Computed values

[SevenNet-l3i5 (machine-learned potential)] WAg3 (space group I4/mmm) (remark: without LO-TO splitting): ω_max(Γ) = 175 cm^-1
[GGA-PBEsol] Al3As2Sb (space group P3m1, trigonal), (10-10) biaxial strain, ε = +1% (remark: without LO-TO splitting): ω_max(Γ) = 360 cm^-1
[PET-OMat-S (machine-learned potential)] NbP (space group P-6m2, hexagonal) (remark: without LO-TO splitting): ω_max(Γ) = 363 cm^-1 [experiment: NbP (I41md): highest zone-centre phonon = 391 cm⁻¹ (single crystal, Raman at room temperature)]
[r²SCAN] MgAg2 (space group Immm), -0.75% uniaxial strain along [001] (remark: without LO-TO splitting): ω_max(Γ) = 221 cm^-1
[MACE-MPA-0+D3(BJ) (machine-learned potential)] MgO6Sn5 (space group Cm, monoclinic) (remark: without LO-TO splitting): ω_max(Γ) = 526 cm^-1
[RPBE+D3] Bi2STe2, two-dimensional crystal (remark: without LO-TO splitting): ω_max(Γ) = 215 cm^-1
[SevenNet-0 (machine-learned potential)] GeIn2O7Si (space group Cm, monoclinic) (remark: without LO-TO splitting): ω_max(Γ) = 1033 cm^-1
[GGA-PBEsol] CuI6K2Lu (space group Fm-3m, cubic) (remark: without LO-TO splitting): ω_max(Γ) = 146 cm^-1
[MACE-MPA-0 (machine-learned potential)] HfTi3VN5 (space group Cm) (remark: without LO-TO splitting): ω_max(Γ) = 592 cm^-1
[PET-MAD-S 1.6 (machine-learned potential)] S5SnW (space group I4mm, tetragonal) (remark: without LO-TO splitting): ω_max(Γ) = 539 cm^-1
[SevenNet-0 (machine-learned potential)] Fe2MnNi2Pt3 (space group Cmmm, orthorhombic) (remark: without LO-TO splitting): ω_max(Γ) = 219 cm^-1
[GGA-PBEsol] O2Ti (space group Fd-3m, cubic) (remark: without LO-TO splitting): ω_max(Γ) = 993 cm^-1 [experiment: O2Ti (rutile, P42/mnm): highest zone-centre phonon = 826 cm⁻¹ (B2g, highest Raman-active mode)]
[MACE-MPA-0 (machine-learned potential)] ordered W0.5Mo0.5O3 (space group P4cc, tetragonal), (001) biaxial strain, ε = -0.8% (remark: without LO-TO splitting): ω_max(Γ) = 997 cm^-1
[revPBE] Cd4S2SeTe (space group Cm, monoclinic) (remark: without LO-TO splitting): ω_max(Γ) = 243 cm^-1
[PET-OMat-S (machine-learned potential)] ordered Al0.75In0.25N (space group Pm-3m, cubic) (remark: without LO-TO splitting): ω_max(Γ) = 728 cm^-1
[GGA-PBE] WS2, sheet, -2% biaxial strain in its plane (remark: without LO-TO splitting): ω_max(Γ) = 432 cm^-1